Calculated properties

EAM (force field) predicts that AgCu₇ [#225] has a Voigt–Reuss–Hill shear modulus of 20.90 GPa, a VRH Young's modulus of 59.07 GPa, a single-crystal elastic constant C11 of 121.5 GPa, a single-crystal elastic constant C12 of 108.6 GPa, a single-crystal elastic constant C44 of 43.50 GPa and a Poisson's ratio (Hill) of 0.413.
SOGGA11 gives Rb₄F₃Br [#47] (at the lattice parameters of Cs₄F₃Br) a CBM effective mass of 0.60 m_e.
rigid-ion Morse (force field) predicts that MgZn4O5 [Immm] (+2% biaxial strain in the (001) plane) has an E_strain of 8.203 meV/atom and an average in-plane stress (tensile positive) of 6.979 GPa.
r2SCAN+rVV10 gives CuSnBi [#166] (remark: doubtful: it includes the strain energy of another functional's geometry) an enthalpy of formation of 0.11 eV per atom.
LDA predicts that Ta₂Pt₂AlIn [#115] has a lowest optical phonon frequency at Γ (imaginary shown as negative) of 110.4 1/cm.
r2SCAN predicts that Ba2ZnAl [Imm2] (-0.75% biaxial strain in the (100) plane) (remark: doubtful: the k-mesh, or the interpolation on it, may be too coarse) has an electronic DOS in a window of about ±0.2 eV centered on the Fermi energy of 0.734 states/eV per atom, an average electron speed at the Fermi level of 3.829 10⁵ m/s and an E_strain of 0.763 meV/atom.
MGGAC predicts that Ag₂CdSiS₂Se₂ [#5] (uniaxial strain ε = -1.6% along [010]) has a calculated E_g^dir of 1.752 eV.
TASK gives Ag2GeSTe2 [Cmc21] a CBM effective mass of 0.14 m_e.
r2SCAN+D3(BJ) predicts that C28H14F2N4 [P-1] has a volumetric mass density of 1.461 g/cm3, a mean NN distance of 1.183 Å, an a of 7.084 Å, a b of 7.956 Å, a lattice constant c of 9.856 Å and a mean radius of the first coordination shell around the fluorine site of 1.326 Å.
Experimentally, Pd3Sn (Pm-3m) has a = 3.974 Å (polycrystal, powder XRD). r2SCAN gives L12 Pd₃Sn [#221] an a of 4.002 Å, a volumetric mass density of 11.35 g/cm3, a mean NN distance of 2.830 Å, a minimum distance from Sn to its nearest neighbors of 2.830 Å and a distance from tin to the furthest atom in its first coordination sphere of 2.830 Å.
MS-B86bl gives CoNiCu₃Al₅ [#99] (remark: doubtful: it includes the strain energy of another functional's geometry) an enthalpy of formation of -0.43 eV per atom.
SevenNet-0 (machine-learned potential) gives ScCo₂C [#180] an average volume per atom of 11.5 Å3/atom.
LAK predicts that AgYF4 [P4/mmm] has a CBM effective mass of 0.56 m_e.
PBEsol gives LiSmSe₂ [#166] an electronic DOS in a window of about ±0.2 eV centered on the Fermi energy of 2.350 states/eV per atom, an average electron speed at the Fermi level of 0.551 10⁵ m/s, a spin polarization near the Fermi level of 99.29 % and a maximum atom-resolved spin moment of 5.204 μB.
PBEsol gives Lu₃ScHfN₄ [#8] (shear strain of +1.5% between the [010] and [100] directions) an electronic DOS in a window of about ±0.2 eV centered on the Fermi energy of 0.295 states/eV per atom, an E_strain of 1.034 meV/atom and a tangential stress of 1.609 GPa.
SG4 gives Nb₄Ir₃Pt [#10] (under 2.5 GPa) an average volume per atom of 15.5 Å3/atom.
mBEEF predicts that MgZrPd₂ [#65] (+1.5% (100) biaxial strain) has an electronic DOS in a window of about ±0.2 eV centered on the Fermi energy of 0.634 states/eV per atom.
r2SCAN gives Mn₃Hg₃S₄Te₂ [#156] (at the lattice parameters of Zn₃Hg₃S₄Te₂) a net magnetization of 1.25 Bohr magnetons per atom.
Measurements on unstrained Bi2O3 (P21/c) find a volume of 16.47 Å³/atom (diffraction). SevenNet-l3i5 (machine-learned potential) predicts that alpha-bismuth oxide [#14] (uniaxial strain ε = +2% along [100]) has an average volume per atom of 17.2 Å3/atom.
PET-OMat-S (machine-learned potential) predicts that Co3Pd2Si5 [P4/mmm] has a single-crystal elastic constant C44 of 5.26 GPa, a Poisson's ratio (Hill) of 0.459, a longitudinal sound speed in the polycrystalline material of 4.989 km s⁻¹, a v_t (polycrystal) of 1.380 km s⁻¹ and a Θ_D (elastic) of 203.8 K.
HISS predicts that AgCu₂Sb₄ [#166] has a calculated electronic band gap of 0.00 eV.
HSE06 predicts that LaSiO [#166] has an enthalpy of formation of -2.20 eV per atom.
mBEEF predicts that Rb₂LaInO₄ [#10] has an enthalpy of formation of -2.23 eV per atom.
rev-vdW-DF2 gives SnSi₃As₄S₄ [#1] an average volume per atom of 24.1 Å3/atom.